DFT results

1. Ta2Nb4C3 (#12): DFT-LDA shortest nearest-neighbor distance 2.161 Å
2. WSSe (#160), 2D sheet, 2 layers: HSE06@PBE (remark: doubtful) ionization potential (IP) 4.51 eV
3. FeNiB2 (010) surface (#31), 5.1 Å film: DFT (PBEsol) surface energy 2.77 J m⁻²
4. SiC (10-10) surface (#194), 9.9 Å film: DFT (PBEsol) E_vac − EF 6.05 eV [measured: SiC (6H, P63mc): work function 4.7 eV (300 K, n-type)]
5. TaAsP (100) surface (#12), 12.1 Å film: DFT (PBEsol) (remark: doubtful: it includes the strain energy of another functional's geometry) surface energy 1.83 J m⁻²
6. In3Ga2P3As2 (R3m), (11-20) surface, 4.1 Å film: PBE+D3 (remark: doubtful: it includes the strain energy of another functional's geometry) surface energy 0.59 J m⁻²
7. W3MoO12 (Cm), N substituting for O (site 6 of 7), 8.33% N: r2SCAN meta-GGA total spin moment ms of the cell 1 μB
8. CaTlScN2 (R3m), (11-20) surface, 5.1 Å film: rev-vdW-DF2 (remark: doubtful: it includes the strain energy of another functional's geometry) surface energy 1.49 J m⁻²
9. Al4AsPS3 (P-6m2): PBE+D3 heat of formation -0.50 eV/atom
10. anti-K2NiF4-type Ca4Bi2O (100) surface, 4.7 Å film: DFT-LDA (remark: doubtful: it includes the strain energy of another functional's geometry) surface energy 0.87 J m⁻²
11. Mg2CdZnO4 (#6), neutral magnesium antisite on the zinc site (MgZn), 32-atom cell, from the pure elements: DFT (PBE) E_form -2.45 eV
12. HfMo2TiO8 (#47): PET-OMat-S (machine-learned potential) highest Gamma-point phonon wavenumber of the calculated cell 788.5 cm^-1
13. SrAg4AsSb (R3m), Si substituting for As, 1 in 4: MS2 N(E) within ~0.4 eV of EF 0.188 states/eV per atom
14. Co2PtNi4 (#12): DFT (PBE) N(E) within ~0.4 eV of EF 1.345 states/eV per atom, spin polarization ratio near the Fermi energy -69.65 %, largest single-site spin moment (m_max) 1.794 μB
15. NbMo5 (#10): PET-MAD-S 1.6 (machine-learned potential) (remark: without LO-TO splitting) top zone-centre optical mode 221 cm^-1
16. Sc5Al3N8 (#187), neutral nitrogen monovacancy (VN) (site 2 of 5), 48-atom cell: TPSS (remark: doubtful) total spin moment ms of the cell 0.012 μB, largest single-site spin moment (m_max) 0.001 μB
17. Pb2SSe (11-20) surface (#166), 8.6 Å film: DFT (PBEsol) calculated lowest direct band-gap energy E_dir 1.315 eV [measured: bulk PbS0.5Se0.5 (alloy, Fm-3m): band gap 0.33 eV (300 K)]
18. HfWO4 (P-1): vdW-DF-cx N(E) within ~0.4 eV of EF 0.471 states/eV per atom
19. 2H-VS2 (#194), 2D sheet, 1 layer: rev-vdW-DF2 (remark: doubtful: it includes the strain energy of another functional's geometry) heat of formation -0.96 eV/atom
20. beta-Si3N4 (0001) surface (#176), 7.3 Å film: PBE+D3(BJ) calculated lowest direct band-gap energy E_dir 1.884 eV [measured: bulk Si3N4 (Fd-3m): band gap 5.05 eV]
21. SnS2 (#227), aluminum atom occupying a tin lattice site (AlSn), 12.5% Al: PBE+D3(BJ) calculated widest gap in the density of states around EF 0.883 eV, calculated HOMO-LUMO energy gap ΔEHL 0.000 eV [measured: undoped SnS2 (berndtite, P-3m1): band gap 2.1 eV]
22. SbI3F8 (P-1): PBE+D3(BJ) average volume per atom 22.4 A^3/atom
23. NbWTe4 (#8): r2SCAN meta-GGA N(E) within ~0.2 eV of EF 0.455 states/eV per atom
24. NbSe2 (P63/mmc), sheet, 4 layers: PBE+D3(BJ) average distance from each atom to its closest neighbor 2.594 Å, thickness between the outermost atoms 21.77 Å, mean interlayer spacing ⟨d⟩ 6.127 Å
25. MgZn3O4 (R3m), (11-20) surface, 4.8 Å film: r2SCAN meta-GGA ionization potential (IP) 5.77 eV
26. InAlO3 (11-20) surface (#161), 7.7 Å film: DFT (PBEsol) calculated bandgap 1.81 eV
27. ZrGe (100) surface (#62), 3.5 Å film: DFT (PBE) surface energy 1.94 J m⁻²
28. CoNiAl2 (Pmc21): DFT (PBEsol) average volume per atom 11.8 A^3/atom
29. W7Mo (P-4m2): RPBE N(E) within ~0.4 eV of EF 0.451 states/eV per atom
30. HfGeO4 (#65): DFT (PBE) reciprocal of the direction-averaged inverse hole effective mass 1.728 m_0, highest Gamma-point phonon wavenumber of the calculated cell 773.9 cm^-1
31. GeSb2Te4 (R-3m), (10-11) surface, 7.3 Å film: PW91 (remark: doubtful: it includes the strain energy of another functional's geometry) surface energy 0.25 J m⁻²
32. HfTiN2 (#12), tungsten atom occupying a hafnium lattice site (WHf), 25% W: AM05 N(E) within ~0.4 eV of EF 0.363 states/eV per atom